Computed values

InAl2P3 (P3m1), on the lattice of InAl2As3
functional: DFT (PBEsol)
calculated minimum direct band gap: 0.979 eV

Cd2SeTe (P3m1, #156), +0.8% equibiaxial strain in (0001)
functional: LAK
calculated minimum direct band gap: 0.977 eV

Ga2Al2P3As (Amm2, #38), +5.4% [001]/[010] shear strain
functional: HSE06@PBE
calculated minimum direct band gap: 1.931 eV

MgZn3S4 (P3m1, #156)
functional: HSE06@PBE
calculated minimum direct band gap: 3.517 eV
lab value: Zn0.75Mg0.25S (alloy, P63mc): band gap = 3.95 eV (film, 300 K, optical transmission)